Within PBEsol+D3, wurtzite ZnO (space group P63mc) (sheared by +2.25% between the [0001] and [1-100] axes) is found to have a theoretical lowest direct bandgap of 0.925 eV. Measurements on unstrained ZnO (P63mc) find a band gap of 3.2 eV (300 K).

ordered Mg0.2Cd0.8Se (space group I-4) was studied in HSE, where its theoretical lowest direct bandgap equals 1.918 eV and its harmonic average of the effective mass of holes over crystal directions equals 0.327 m_0.

Within r2SCAN+D3(BJ)-ATM, Ca3NF3 (space group P21/m) is found to have a theoretical lowest direct bandgap of 2.665 eV.

wurtzite InP (space group P63mc) (+3% shear strain between [11-20] and [0001]) was studied in DD-PBE0, where its theoretical lowest direct bandgap equals 1.192 eV. In the lab, InP (P63mc) shows a band gap of 1.42 eV (nanostructure, 300 K, photoluminescence).

Within GGA-PBEsol, CdInAsS (space group R3m) (-0.75% uniaxial strain along [0001]) (remark: doubtful: the gap is so narrow that the bands may be crossed or inverted) is found to have a theoretical lowest direct bandgap of 0.054 eV.

Within GGA-PBEsol, In3GaAl2Sb6 (space group Pmm2) is found to have a theoretical lowest direct bandgap of 0.186 eV.

BeCdO2 (space group I-42d) was studied in N12-SX, where its theoretical lowest direct bandgap equals 3.108 eV.

Within GGA-PBEsol, pyroxene-type BiGaO3 (biaxial ε∥ = +0.75%, (010) plane) is found to have a theoretical lowest direct bandgap of 1.879 eV.

Within vdW-DF2, Mg6Se4TeS (space group Cm) is found to have a theoretical lowest direct bandgap of 1.863 eV.

BaSiF6 (space group Fm-3m) (+4.5% (001) biaxial strain, out-of-plane dimension fixed) was studied in r²SCAN, where its theoretical lowest direct bandgap equals 7.338 eV.

Within B1WC, ZnBi2F8 (space group C2/m) is found to have a theoretical lowest direct bandgap of 6.103 eV.

Ti2Sn3S7Se3 (space group P3m1) (uniaxial [11-20] strain of -0.75%) was studied in revPBE0 (remark: doubtful: the cells may differ in a second way, such as a distortion that only some of them made, so their differences needn't come from the stated change), where its theoretical lowest direct bandgap equals 1.607 eV.

Within r²SCAN, SrTe (space group Pm-3m) (on the lattice of BaTe) is found to have a theoretical lowest direct bandgap of 1.069 eV. Experimentally, unstrained SrTe (Fm-3m) has a smallest direct gap of 3.6 eV (optical spectroscopy).

cubic KTaO3 (initial structure: P4mm) was studied in MGGAC, where its theoretical lowest direct bandgap equals 3.407 eV. When it is measured, the smallest direct gap is 4.35 eV (single crystal, spectroscopic ellipsometry).

Ba2OTe (space group P4/nmm) was studied in CAM-B3LYP, where its theoretical lowest direct bandgap equals 5.397 eV. Experiment gives it a band gap of 2.93 eV (single crystal, optical absorption edge).

Within HSE, ordered Sr0.5Ca0.5In2O4 (space group F-43m) is found to have a theoretical lowest direct bandgap of 3.434 eV.

ZrSi2O6 (space group P-31m) was studied in evGW0@PBEsol, where its theoretical lowest direct bandgap equals 6.532 eV.

K2AcScSe4 (space group P2/m) was studied in GGA-PBEsol, where its theoretical lowest direct bandgap equals 1.615 eV.

SrAl2S2Se2 (space group Cccm) (on the lattice of SrGa2S2Se2) was studied in SG4, where its theoretical lowest direct bandgap equals 3.339 eV.

Within HSE, In2Al3As3Sb2 (space group Imm2) is found to have a theoretical lowest direct bandgap of 1.032 eV.

ordered Cd0.5Hg0.5S0.5Te0.5 (space group Pmm2) (+1.6% (001) biaxial strain, out-of-plane dimension fixed) was studied in PBEsol0 (remark: doubtful: the run may have ended in a false, metastable or unconverged electronic or spin state), where its theoretical lowest direct bandgap equals 0.189 eV.

Within LDA (VWN), ScInAl2O6 (space group P-3m1) is found to have a theoretical lowest direct bandgap of 3.155 eV.

Cs2CaCd2S4 (space group C2/m) was studied in BLYP, where its theoretical lowest direct bandgap equals 2.005 eV.

Within HSE, ordered Mg0.5Cd0.5S (space group I41/amd) is found to have a theoretical lowest direct bandgap of 2.538 eV.

ordered GaP0.5Sb0.5 (space group Cm) was studied in GW (G₀W₀@HSE06), where its theoretical lowest direct bandgap equals 1.399 eV.

ZnSiO3 (space group C2/m) was studied in r²SCAN, where its theoretical lowest direct bandgap equals 3.553 eV.

Within r2SCAN+D3(BJ), ordered In0.5Al0.5N (space group Pmn21) (uniaxial [010] strain of +0.8%) is found to have a theoretical lowest direct bandgap of 1.448 eV. In experiments on In0.5Al0.5N (alloy, wurtzite, P63mc), the optical gap is 2.56 eV (film, sputtered on sapphire, degenerate n-type 10^20-10^21 cm-3, Burstein-Moss shifted).

Within LDA, NaCaLaF6 (space group P3) (-3% biaxial strain in the (0001) plane, other dimensions held) is found to have a theoretical lowest direct bandgap of 7.051 eV.

GaAlBP3 (space group P3m1) was studied in HSE, where its theoretical lowest direct bandgap equals 1.937 eV.

Al2CO (space group I-42d) was studied in DSH, where its theoretical lowest direct bandgap equals 3.834 eV.

Within r²SCAN, Sb2OSeS (space group P1) (remark: doubtful: the cells may differ in a second way, such as a distortion that only some of them made, so their differences needn't come from the stated change) is found to have a theoretical lowest direct bandgap of 1.243 eV.

Within LDA (VWN), 1T-HfS2 (space group P-3m1) is found to have a theoretical lowest direct bandgap of 1.702 eV.